First-principles data

crystal; space group; case; theory; remark; result; experiment
Sn₂Cd₂AsP₃; #5; -; WC; doubtful: the gap is so narrow that the bands may be crossed or inverted; calculated smallest direct gap 0.130 eV; -
GaAl₇P₃As₄Sb; #6; -; PET-OMat-S+D3(BJ) (machine-learned potential); -; average volume per atom 22.5 A^3/atom; -
GaCdNaTe₃; #8; -; r2SCAN; doubtful; "average high-frequency dielectric constant 6.628; n_avg (long-wavelength limit, mean over directions) 2.574"; -
Ba₄AsSe₂Cl; #10; -; PBEsol; -; calculated smallest direct gap 0.402 eV; -
OsFrF₆; #166; -; r2SCANh; -; magnetic moment per atom 0.38 μB/atom; -
AsNO; I212121; on the lattice of PNO; HSE06; -; calculated energy band gap 4.14 eV; -
Pb₅SnO₈; #2; -; HSE06+BSE; -; "Eb^exc of the direct-exciton ground state 0.581 eV; optical gap (lowest bright exciton) 3.185 eV; index of refraction n at a wavelength of 589 nm accounting for electron-hole attraction 2.618"; -
AlGa₂As₃; #164; -; LDA; -; density of electronic states g(E) within roughly 0.2 eV on either side of the Fermi level 0.488 states/eV per atom; -
Sn₄NiPd; #123; pressurized to 6 GPa; HSEsol; -; calculated energy band gap 0.00 eV; -
ordered Hf₀.₅Ti₀.₅Al₃; #123; -; MACE-MPA-0 (machine-learned potential); -; formation energy from the elements -0.38 eV atom⁻¹; -
Zn₇S₆Se; #160; -; BEEF-vdW; -; average volume per atom 21.0 A^3/atom; -
Mn2FeIn; F-43m; -; mBEEF; not the ground state; magnetic moment per atom 2.64 μB/atom; -
Be2Sn2P3Sb; C2; -; PET-MAD-S 1.6 (machine-learned potential); -; "Hill-averaged shear modulus GH 44.11 GPa; VRH Young's modulus 108.7 GPa; Poisson's ratio νH in the Hill approximation 0.232; polycrystalline P-wave velocity 5.302 km/s; transverse wave speed cT in a polycrystalline solid 3.131 km/s; Debye temperature ΘD from the average sound velocity 370.3 K"; -
WSiC₂; #26; -; r2SCAN; -; average volume per atom 11.1 A^3/atom; -
BaHSI; #186; -; PBEsol; -; B0 19 GPa; -
MoTiP; #59; -; PBEsol; -; B0 206 GPa; -
ε-FeSi-type NiSi; -; -; LDA; -; average volume per atom 10.9 A^3/atom; NiSi (Pnma): volume 12.15 Å³/atom (diffraction)
BeZn2S3; Imm2; at 9 GPa; DD-PBE0; -; calculated energy band gap 4.18 eV; -
Hf2Nb3V3S12; P1; -; HSE06; -; average volume per atom 20.3 A^3/atom; -
KIF; #139; -; PET-MAD-S 1.6 (machine-learned potential); without LO-TO splitting; highest phonon wavenumber at q = 0 (without LO–TO splitting) 303 1/cm; -
B2 AlRu; -; -; WC; -; density of electronic states g(E) within roughly 0.4 eV on either side of the Fermi level 0.770 states/eV per atom; -
Ag3AlGa2O6; C2/m; -; OFR2; -; average volume per atom 10.9 A^3/atom; -
InVSe2; P-6m2; -; HSE06; -; calculated energy band gap 0.00 eV; -
scheelite-type VLuO₄; #88; pressurized to 20 GPa; SevenNet-l3i5 (machine-learned potential); -; lowest zone-centre optic mode frequency (negative when imaginary) 117.3 1/cm; -
FeCo₂; #15; uniaxially strained by +2.4% along [010], zero transverse strain; SevenNet-0 (machine-learned potential); without LO-TO splitting; highest phonon wavenumber at q = 0 (without LO–TO splitting) 247 1/cm; -
MoLaN₃; #40; -; r2SCAN; -; lowest zone-centre optic mode frequency (negative when imaginary) 34.58 1/cm; -
Zn₂HgCd₃Se₆; #1; -; vdW-DF-C09; doubtful: it includes the strain energy of another functional's geometry; formation energy from the elements -0.49 eV atom⁻¹; -
ordered In₀.₂₅Al₀.₇₅Sb; #115; -; PBEsol; doubtful; CBM effective mass 0.14 m0; -
AgNCO; #63; -0.8% (010) biaxial strain; RS-DDH; -; calculated energy band gap 3.99 eV; unstrained AgNCO (Cmcm): optical gap 4.0 eV (optical)
ZrLi₂KCsTe₄; #3; -; HSE06; -; calculated energy band gap 2.47 eV; -
Bi₂AsSeS; #12; -; PBEsol; -; formation energy from the elements -0.23 eV atom⁻¹; -
InZr3; I4/mmm; -; r2SCAN+rVV10; -; "density of electronic states g(E) within roughly 0.2 eV on either side of the Fermi level 0.839 states/eV per atom; average Fermi velocity 3.324 10⁵ m/s"; -